Computed values

crystal  space group  case  lab value  functional  remark  valence band maximum below the vacuum level [eV]
layered alpha-LiAlO2  -  (11-20) slab, 5.6 Å thick film  -  PBEsol  -  5.96
rhombohedral GaS  No. 166  nanosheet, 3L  GaS (P63/mmc): ionisation energy 6.5 eV  PBE+D3(BJ)  -  5.74
trigonal CO2  No. 152  (0001) slab, 7.7 Å thick film  -  PBE+D3(BJ)  -  9.21
trigonal Al2GaB3N3P3  No. 157  (10-10) slab, 14.3 Å thick film  -  PBE0@PBE  -  5.71
α-GeSe  No. 62  nanosheet, 5L  GeSe (orthorhombic (GeS-type, Pnma)): ionisation energy 5.47 eV (photoemission)  LDA  -  4.94
InAl2N3  P3m1  (11-20) surface, 4.9 Å film  -  PBE  -  4.98
rhombohedral WSSe  No. 160  nanosheet, 1L nanosheet  -  r²SCAN  doubtful  5.24
hexagonal YSeH  No. 187  (11-20) slab, 5.7 Å thick film  -  PW91  -  4.51